Calculated properties

Task: estimate the PBEsol result for cubic BaTiO3 in Pm-3m.
Answer: volume 12.6 Å³/atom
In experiments on BaTiO3 (Pm-3m), the volume is 13.14 Å³/atom (298 K, diffraction).

Q: What does PBEsol give for L12 MnPt3 (AFM stacking of FM (110) layers) (remark: doubtful: it includes the strain energy of another functional's geometry)?
A: The energy relative to the ferromagnetic start is 35.13 meV per Mn atom.

Q: What does BLYP give for tetragonal LaLiO6Ti2 in I-42m, no. 121?
A: The volume is 11.9 Å³/atom.

Q: What does SCAN give for monoclinic titanium orthosilicate in P2, no. 3?
A: The mean electron mass is 1.77 m_e.

Q: What does SCAN give for tetragonal AgAu2N in P4/mmm, no. 123 ((001)-plane biaxial strain: +1%)?
A: The energy relative to the unstrained cell is 4.282 meV/atom and the mean in-plane stress, positive in tension is 2.532 GPa.

Q: What does PET-OMat-S (machine-learned potential) give for monoclinic Ge2Ni3PdSi2 in Pm, no. 6?
A: The bulk modulus is 141 GPa.

Q: What does r2SCAN give for Sr2CaCr2O6 in I4/mmm?
A: The largest spin moment on one atom is 2.810 μB.

Q: What does PBEsol give for MgBr2 in P42/mnm (remark: without LO-TO splitting)?
A: The top optical phonon is 279 cm-1.

Task: estimate the optB88-vdW result for monoclinic AsCdTe3 in C2/m, no. 12.
Answer: energy of formation -0.02 eV/atom

Q: What does r2SCAN give for half-Heusler LuNiSb in F-43m?
A: The theoretical band gap is 0.30 eV.

Task: estimate the PBE+D3(BJ) result for trigonal ClPZn2 in P3m1, no. 156.
Answer: lattice constant a 3.950 Å, lattice constant c 6.513 Å, density 3.721 g/cm³ and mean distance to the nearest neighbour 2.336 Å

Task: estimate the PET-OMat-S+D3(BJ) (machine-learned potential) result for rhombohedral ClMg2P in R3m, no. 160.
Answer: elastic constant C44 11.61 GPa and Poisson's ratio (Hill average) 0.340